DFT results

MoFeCoGe [F-43m] / r2SCAN / net moment 0.73 μB/atom
Al3N2As [I-4m2, tetragonal], +1.5% biaxial strain in the (001) plane / TM / volume 13.6 Å³/atom
Ti2TaNbCo12 [P4/mmm, tetragonal], +1.6% uniaxial strain along [100] / r2SCAN / volume 11.5 Å³/atom
Chevrel-phase NpMo6Se8, +1.5% biaxial strain in the (0001) plane / PBEsol / calculated band gap 0.00 eV
CFN [I4mm], at 2 GPa / HSE06+BSE / binding energy of the lowest direct exciton 3.869 eV / energy of the lowest bright exciton 5.002 eV / onset of strong absorption (10 per μm) 4.831 eV / reflectance at 589 nm 4.921 % / refractive index at 589 nm 1.570
1T-titanium ditelluride / HSE06+D3(BJ) / volume 24.4 Å³/atom; vs experimental value: volume 26.76 Å³/atom (diffraction)
ordered AlP0.5Sb0.5 [Pmc21, orthorhombic] / PBEsol / calculated band gap 0.77 eV
zincblende magnesium sulphide / vdW-DF-cx (remark: doubtful: it includes the strain energy of another functional's geometry) / energy of formation -1.54 eV/atom; vs experimental value: MgS (Fm-3m): formation enthalpy -346 kJ/mol, or -1.793 eV/atom (298.15 K)